{"compound": "MgCd₃SSe₃", "space_group": "P3m1", "method": "HSE06", "lattice parameter a [angstrom]": 4.271, "c-axis length [angstrom]": 13.90, "crystallographic density Dx [g/cm^3]": 4.769, "avg. NN distance rNN [angstrom]": 2.589, "shortest S–neighbor distance in the first coordination shell [angstrom]": 2.553, "maximum distance from S to its first-shell neighbors [angstrom]": 2.582}
{"compound": "LaPd₂GeSb", "space_group": "P4/nmm", "method": "r2SCAN", "lattice parameter a [angstrom]": 4.501, "c-axis length [angstrom]": 10.41, "crystallographic density Dx [g/cm^3]": 8.600, "avg. NN distance rNN [angstrom]": 2.738}
{"compound": "SnSb3", "space_group": "R-3m", "system": "-2% uniaxial strain along [11-20]", "method": "r2SCAN", "lattice parameter a [angstrom]": 8.606, "c-axis length [angstrom]": 11.56, "crystallographic density Dx [g/cm^3]": 6.587, "avg. NN distance rNN [angstrom]": 2.889, "shortest Sn–neighbor distance in the first coordination shell [angstrom]": 2.963, "maximum distance from Sn to its first-shell neighbors [angstrom]": 3.337}
{"compound": "Sc2CoGaGe", "space_group": "C2/m", "system": "-1.5% uniaxial strain along [100]", "method": "r2SCAN", "lattice parameter a [angstrom]": 9.661, "lattice parameter b [angstrom]": 4.014, "c-axis length [angstrom]": 9.706, "crystallographic density Dx [g/cm^3]": 5.706, "avg. NN distance rNN [angstrom]": 2.522, "shortest Co–neighbor distance in the first coordination shell [angstrom]": 2.346}
{"compound": "Co₂AlSi", "space_group": "Fm3̄m", "system": "non-spin-polarized", "method": "PBEsol", "lattice parameter a [angstrom]": 5.553, "crystallographic density Dx [g/cm^3]": 6.708, "avg. NN distance rNN [angstrom]": 2.405}
{"compound": "C₁₀H₄F₂O₂S", "space_group": "Pnma", "measured": "a = 19.837 Å (single crystal, 120 K, single-crystal X-ray diffraction, on the paper's own axes)", "method": "HSE06+D3", "lattice parameter a [angstrom]": 19.93, "lattice parameter b [angstrom]": 11.51, "c-axis length [angstrom]": 3.791, "crystallographic density Dx [g/cm^3]": 1.727, "avg. NN distance rNN [angstrom]": 1.258}
{"compound": "FeCoPd₆", "space_group": "P4/mmm", "method": "PBEsol", "lattice parameter a [angstrom]": 3.809, "c-axis length [angstrom]": 7.630, "crystallographic density Dx [g/cm^3]": 11.30, "avg. NN distance rNN [angstrom]": 2.693, "shortest Co–neighbor distance in the first coordination shell [angstrom]": 2.692, "maximum distance from Co to its first-shell neighbors [angstrom]": 2.694}
{"compound": "Zr₄AsSe₅", "space_group": "C2/m", "method": "r2SCAN", "lattice parameter a [angstrom]": 16.58, "lattice parameter b [angstrom]": 3.816, "c-axis length [angstrom]": 7.690, "crystallographic density Dx [g/cm^3]": 5.822, "avg. NN distance rNN [angstrom]": 2.683, "angle between the a and c axes of the conventional cell [deg]": 101.9}
{"compound": "NbW4Mo5", "space_group": "P4/mmm", "method": "r2SCAN", "lattice parameter a [angstrom]": 3.169, "c-axis length [angstrom]": 15.86, "crystallographic density Dx [g/cm^3]": 13.63, "avg. NN distance rNN [angstrom]": 2.737}
{"compound": "L10 CoPt", "space_group": "P4/mmm", "measured": "a = 2.691, c = 3.684 Å (diffraction); CoPt (phase not stated): density = 15.7 g/cm³ (X-ray density)", "method": "PBEsol", "lattice parameter a [angstrom]": 2.656, "c-axis length [angstrom]": 3.662, "crystallographic density Dx [g/cm^3]": 16.33, "avg. NN distance rNN [angstrom]": 2.623, "shortest Pt–neighbor distance in the first coordination shell [angstrom]": 2.623, "maximum distance from Pt to its first-shell neighbors [angstrom]": 2.656}
{"compound": "ordered Ga₀.₅Sc₀.₅N", "space_group": "P3̄m1", "method": "r²SCAN+rVV10", "lattice parameter a [angstrom]": 3.587, "c-axis length [angstrom]": 8.746, "crystallographic density Dx [g/cm^3]": 4.863, "avg. NN distance rNN [angstrom]": 2.067}
{"compound": "CClF₃", "space_group": "Cmc2₁", "system": "P = 2 GPa", "method": "HSE06+D3", "lattice parameter a [angstrom]": 6.812, "lattice parameter b [angstrom]": 9.216, "c-axis length [angstrom]": 4.522, "crystallographic density Dx [g/cm^3]": 2.444, "avg. NN distance rNN [angstrom]": 1.411, "shortest F–neighbor distance in the first coordination shell [angstrom]": 1.332}
{"compound": "In₅Ga₂P₆As", "space_group": "R3m", "method": "PBEsol", "lattice parameter a [angstrom]": 4.088, "c-axis length [angstrom]": 70.39, "crystallographic density Dx [g/cm^3]": 4.764, "avg. NN distance rNN [angstrom]": 2.479}
{"compound": "ZnSbP", "space_group": "P3m1", "method": "r2SCAN", "lattice parameter a [angstrom]": 3.740, "c-axis length [angstrom]": 4.960, "crystallographic density Dx [g/cm^3]": 6.028, "avg. NN distance rNN [angstrom]": 2.595}
{"compound": "YSc₄GaN₆", "space_group": "P2/m", "method": "r2SCAN", "lattice parameter a [angstrom]": 5.565, "lattice parameter b [angstrom]": 3.209, "c-axis length [angstrom]": 7.892, "crystallographic density Dx [g/cm^3]": 4.979, "avg. NN distance rNN [angstrom]": 2.236, "angle between the a and c axes of the conventional cell [deg]": 90.93}
{"compound": "TiMoReS₆", "space_group": "Cm", "system": "+3.6% [100] uniaxial strain", "method": "r²SCAN+D3(BJ)", "lattice parameter a [angstrom]": 15.80, "lattice parameter b [angstrom]": 3.191, "c-axis length [angstrom]": 6.996, "crystallographic density Dx [g/cm^3]": 5.306, "avg. NN distance rNN [angstrom]": 2.387, "shortest Mo–neighbor distance in the first coordination shell [angstrom]": 2.394}